Calculations on 3R-molybdenum diselenide with r²SCAN+D3(BJ) yield a lowest optical phonon at the zone centre (negative if imaginary) of 171.1 cm⁻¹.

With vdW-DF-cx, we obtain for ScGe2TaO8 (I-4m2) a volume of 11.4 Å³/atom.

Calculations on Zr2AuZn (I4/mmm) with GGA-PBEsol yield a volume of 18.3 Å³/atom.

With r²SCAN, we obtain for ScAl4P5 (I-4) (fixed ScAl4As5 cell) a calculated band gap of 2.15 eV.

With r²SCAN, we obtain for CaPd3B (P4mm) (+3% shear strain between [001] and [110]) a density of states within about 0.2 eV of the Fermi level of 0.342 states/eV per atom, an energy relative to the unstrained cell of 0.572 meV/atom and a shear stress of 0.382 GPa.

Calculations on SrCaPBr (R3m) with GGA-PBEsol yield a static permittivity of 12.7.

With TM, we obtain for BaCaIrGa (R3m) (remark: doubtful) a mean Fermi velocity of 2.116 10⁵ m/s.

Calculations on HfTi2C2N (P3m1) with MACE-MPA-0 (machine-learned potential) yield a volume of 10.8 Å³/atom.

With r²SCAN, we obtain for Zr3IrAu2Zn3 (P-62m) (fixed Zr3IrNi2Zn3 cell) a mean distance to the nearest neighbour of 2.604 Å and a mean distance from the Au site to its 9 nearest neighbours of 2.702 Å.

Calculations on CuAl2-type In2Cu (shear strain of +1.5% between the [001] and [100] directions) with HSE06 (remark: without LO-TO splitting) yield a top optical phonon of 168 cm-1.

With PET-OMat-S (machine-learned potential), we obtain for TaPd2 (Immm) a volume of 15.9 Å³/atom. Experiment gives TaPd2 (Immm) a volume of 15.36 Å³/atom (diffraction).

With HSE06, we obtain for Cu2ScInW4O16 (C2) a highest zone-centre vibration of the computed cell of 923.0 cm⁻¹ and an energy of mixing from CuInW2O8 and CuScW2O8 in the C2/c structure of 0.247 meV/atom.

Calculations on CaPtGe (P63/mmc) with GGA-PBEsol yield a volume of 20.4 Å³/atom. As measured, CaPtGe (Pnma) has a volume of 19.59 Å³/atom (diffraction).

With PET-OMat-S (machine-learned potential), we obtain for Cd3HgZn2Te6 (P3m1) a shear modulus (Hill average) of 14.91 GPa, a Young's modulus (Hill average) of 39.32 GPa, an elastic constant C11 of 58.81 GPa, an elastic constant C12 of 25.73 GPa, an elastic constant C13 of 22.46 GPa and an elastic constant C33 of 66.34 GPa.

With optB86b-vdW, we obtain for SnPbSeTe (Pmn21) (remark: doubtful: it includes the strain energy of another functional's geometry) an energy of formation of -0.38 eV/atom.

With r²SCAN, we obtain for VP2 (C2/m) (-1.6% uniaxial strain along [001]) (remark: without LO-TO splitting) a top optical phonon of 454 cm-1.

With HSE06, we obtain for AgIrS2 (R-3m) a calculated smallest direct gap of 1.478 eV and a hole mass (harmonic mean over directions) of 1.213 m_e.

With GAM, we obtain for MgZnGe (F-43m) a volume of 20.6 Å³/atom.

Calculations on SiO2 (C2) (-1.5% uniaxial strain along [100]) with CHGNet 0.3.0 (machine-learned potential) yield a volume of 17.4 Å³/atom. Experiment gives unstrained SiO2 (P3221) a volume of 12.54 Å³/atom (diffraction).

With PET-MAD-S 1.6 (machine-learned potential), we obtain for indium (In) (R-3m) a volume of 26.1 Å³/atom. Measurements on In (I4/mmm) find a volume of 26.14 Å³/atom (diffraction).

Calculations on AgMn2GaTe4 (I-42m) with SevenNet-l3i5 (machine-learned potential) yield a volume of 32.0 Å³/atom.

With PET-OMAD-S (machine-learned potential), we obtain for Ga3AlAsSb3 (P3m1) (-1% uniaxial strain parallel to [11-20]) a volume of 27.1 Å³/atom.

Calculations on L12 NbRu3 (Pm-3m) (-2.4% biaxial strain in the (111) plane) with GGA-PBEsol yield a density of states within about 0.2 eV of the Fermi level of 1.025 states/eV per atom, a mean Fermi velocity of 5.138 10⁵ m/s, an energy relative to the unstrained cell of 34.16 meV/atom and a mean in-plane stress, positive in tension of -16.76 GPa.

Calculations on β-silver cadmium iodide (I-42m) (+2.4% isotropic strain within the (100) plane) with GGA-PBEsol yield a calculated band gap of 1.61 eV.

Calculations on PbGaAlSe4 (P4/nbm) with mTASK yield a mean electron mass of 0.19 m_e.

Calculations on ZnNiO2 (Pmmm) with SevenNet-0 (machine-learned potential) yield an elastic Debye temperature of 471.1 K.

Calculations on Mg8Ir2MnCu (P422) with r²SCAN (remark: not the ground state) yield a density of states within about 0.4 eV of the Fermi level of 0.434 states/eV per atom, a spin polarisation near the Fermi level of -26.77 %, a highest zone-centre vibration of the computed cell of 302.4 cm⁻¹, a largest spin moment on one atom of 4.157 μB and an energy of mixing from Mg4IrCu and Mg4IrMn in the I422 structure of -4.749 meV/atom.

With r²SCAN, we obtain for Ba2Ag5LaSe5S (Cm) (+1% isotropic strain within the (010) plane) (remark: without LO-TO splitting) a top optical phonon of 223 cm-1.

Calculations on ordered Ta0.5Nb0.5Al3 (P4/mmm) with GGA-PBEsol (remark: without LO-TO splitting) yield a top optical phonon of 346 cm-1.

Calculations on Rb3CuI2 (Immm) with LDA yield a lowest optical phonon at the zone centre (negative if imaginary) of 34.00 cm⁻¹.

With optB88-vdW, we obtain for MoWTi2Si4 (Pmm2) a density of states within about 0.2 eV of the Fermi level of 0.474 states/eV per atom.

With GGA-PBEsol, we obtain for HfTaWMo (Pmmm) (fixed TiTaWMo cell) a calculated band gap of 0.00 eV.